Computed values

| Formula | Symmetry | System | observed | Theory | Remark | Result |
|---|---|---|---|---|---|---|
| Ba2In2O5 | Ima2 | +2% biaxial strain in the (001) plane, other dimensions held | Ba2In2O5 (Ima2): optical gap = 2.94 eV (at an unstated temperature, by diffuse reflectance spectroscopy, on a polycrystal) | AM05 | - | theoretical smallest direct gap 0.867 eV |
| AuPtLaMg | #160 | - | - | GGA-PBEsol | - | phonon-limited resistivity at 300 K 15.5 μΩ cm |
| Pt₅Rh | #10 | - | - | r2SCAN+D3(BJ)-ATM | - | volume 15.0 Å³/atom |
| SiC | #187 | -1% uniaxial strain parallel to [0001] | - | DFT-LDA | - | energy relative to the unstrained cell 0.449 meV/atom; uniaxial stress, positive in tension -0.361 GPa |
| Ag₃FrS₂ | #12 | - | - | r²SCAN | - | mean electronic relative permittivity 4.304; long-wavelength refractive index (mean over directions) 2.075 |
| rhombohedral TiBaO₃ | #160 | - | - | GGA-PBEsol | - | lowest optical phonon at the zone centre (negative if imaginary) 163.3 cm⁻¹ |
| Pb5S2Se2Te | R3m | +2% uniaxial strain along [0001], other dimensions held | - | AM05 | - | energy relative to the unstrained cell 2.588 meV/atom; uniaxial stress, positive in tension 1.467 GPa |
| As₄Se₃ | #166 | +0.75% uniaxial strain parallel to [11̄00] | - | r2SCAN+D3(BJ) | - | lattice constant a 3.768 Å; lattice constant c 39.13 Å; density 5.580 g/cm³; mean distance to the nearest neighbour 2.611 Å; shortest distance from As to its first shell of neighbours 2.529 Å; longest distance from As to its first shell of neighbours 2.782 Å |
| TaTl₃Se₄ | #217 | constrained to the Tl₃TaS₄ lattice | - | DD-RSH-CAM | - | theoretical band gap 2.34 eV |
| ScLiK₂I₂Br₄ | #87 | - | - | r²SCAN | - | static dielectric constant 12.3 |
| AlVO4 | F-43m | - | - | r²SCAN | without LO-TO splitting | highest zone-center phonon frequency 1055 cm-1 |
| CaSiTeO6 | P-6c2 | +3% uniaxial strain along [0001] | - | AM05 | - | volume 12.3 Å³/atom |